1. Ta3Ti (space group Fm-3m): AM05 mean atomic volume 17.3 Å³ per atom
2. PbPt7 (space group Fm-3m), cell parameters taken from Pt7Ge: GGA-PBEsol density of states N(E) averaged over approximately EF ± 0.2 eV 1.051 states/eV per atom, polycrystalline shear modulus in the Voigt-Reuss-Hill approximation 70.57 GPa, Young's modulus (Voigt–Reuss–Hill average) 197.3 GPa, C11 391.0 GPa, C12 288.3 GPa, C44 87.34 GPa
3. Ni7Ti (space group P-6m2): r²SCAN C13 144.3 GPa, C33 348.6 GPa, C44 61.28 GPa, maximum spin magnetic moment on a single atom 0.715 μB, Voigt-Reuss-Hill Poisson ratio ν_VRH 0.342, longitudinal wave velocity of the polycrystalline aggregate 5.980 km/s
4. RbAuCl4 (space group P21/c): PET-OMAD-S+D3(BJ) (machine-learned potential) formation energy from the elements -1.03 eV per atom; vs experiment: RbAuCl4 (C2/c): formation enthalpy = -614 kJ/mol (isoperibol solution calorimetry)